DFT results

FeB-type manganese monoboride in Pnma, no. 62 | PBEsol+SOC | net magnetization: 0.92 μ_B/atom [experiment: saturation moment per atom = 0.96 μB]
lead ferrotantalate in P4/mmm, no. 123, -1.2% biaxial strain in the (110) plane | GGA-PBEsol (remark: not the ground state; doubtful) | volume per atom: 12.3 Å³/atom
Ge7Si in P-43m | DFT-LDA | B0: 76 GPa
MnPd5 in Amm2, no. 38, +1.5% uniaxial strain along [100], other dimensions held | HSE | average DOS within approximately ±0.4 eV of the Fermi level: 0.734 states/eV per atom | degree of spin polarisation around EF: -20.11 % | max. atomic spin moment ms: 4.494 μ_B
VNi in P4/mmm, no. 123, -1% uniaxial strain along [001] | TM | volume per atom: 11.6 Å³/atom
tetragonal perovskite strontium tin oxide | DFT-LDA | volume per atom: 13.0 Å³/atom [experiment: SrSnO3 (Pnma): volume = 13.07 Å³/atom (diffraction)]
AlGaS2Te in Pmm2, no. 25 | HSE | calculated Eg: 3.20 eV
Mg4PdRh in Cmmm | r²SCAN | formation energy per atom: -0.48 eV per atom
C18H10Cl2O2S2 in P-1, no. 2 | r2SCAN+D3(BJ) (remark: doubtful) | harmonic average of the effective mass of holes over crystal directions: 5.800 m_0
PtAg3 in I4/mmm, no. 139 | SOGGA | volume per atom: 15.9 Å³/atom
SrMg2P2 in I4/mmm, no. 139 | HSE | volume per atom: 22.5 Å³/atom
Hf3TaS2Te5Se in Pm | rVV10 | average DOS within approximately ±0.4 eV of the Fermi level: 0.409 states/eV per atom
PbBi2O6 in P-31m, no. 162, on the lattice of CaBi2O6 | r²SCAN | Voigt–Reuss–Hill shear modulus: 40.23 GPa | VRH Young's modulus: 108.7 GPa | elastic stiffness c11: 232.0 GPa | elastic stiffness c12: 143.8 GPa | elastic stiffness c13: 91.77 GPa
CI3F3Si in C2/m, no. 12, at 3 GPa | r2SCAN+D3(BJ) | volume per atom: 23.5 Å³/atom
ordered Ta0.4Nb0.6 in I4/mmm, no. 139 | GGA-PBEsol | formation energy per atom: 0.00 eV per atom
ordered ZnS0.5Se0.25Te0.25 in I-42m, no. 121 | Stillinger-Weber (force field) | volume per atom: 22.8 Å³/atom
calcium zirconium trioxide in P4/mbm, no. 127 | DFT-LDA (remark: doubtful) | harmonic average of the effective mass of holes over crystal directions: 0.730 m_0
RhIn3 in P4_2/mnm, no. 136, at 6 GPa | GGA-PBEsol | average DOS within approximately ±0.4 eV of the Fermi level: 0.262 states/eV per atom
Zr6C in P-31m, no. 162 | HSE12s | volume per atom: 21.3 Å³/atom
caesium hexafluoromanganate(IV) in P-3m1, no. 164 | PBEsol+SOC | net magnetization: 0.33 μ_B/atom
CsGaTe2 in Ama2, no. 40, +2.25% shear strain between [100] and [001] | GGA-PBEsol | harmonic average of the effective mass of holes over crystal directions: 0.574 m_0 | strain energy Es: -0.023 meV atom⁻¹ | shear stress τ: -0.005 GPa
Ni5AuIn2 in I4/mmm, no. 139, on the lattice of CoNi5In2 | HSE (remark: doubtful: it relaxed to a cell whose proportions differ from the given one's by over 8%) | elastic stiffness c13: 152.9 GPa | elastic stiffness c33: 166.7 GPa | elastic stiffness c44: 42.93 GPa | max. atomic spin moment ms: 0.850 μ_B | polycrystalline Poisson's ratio ν (Hill average): 0.378 | longitudinal wave velocity of the polycrystalline aggregate: 4.418 km/s
Ba6SSe3Te2 in C2/m, no. 12, -2.4% biaxial strain in the (100) plane, other dimensions held | GGA-PBEsol | strain energy Es: 15.33 meV atom⁻¹ | average in-plane normal stress (+ tensile, − compressive): -2.875 GPa
Hf2TiGeO8 in Cmmm, no. 65 | SG4 | harmonic average of the effective mass of holes over crystal directions: 1.826 m_0 | Voigt–Reuss–Hill shear modulus: 111.0 GPa | VRH Young's modulus: 286.4 GPa | polycrystalline Poisson's ratio ν (Hill average): 0.290 | longitudinal wave velocity of the polycrystalline aggregate: 7.064 km/s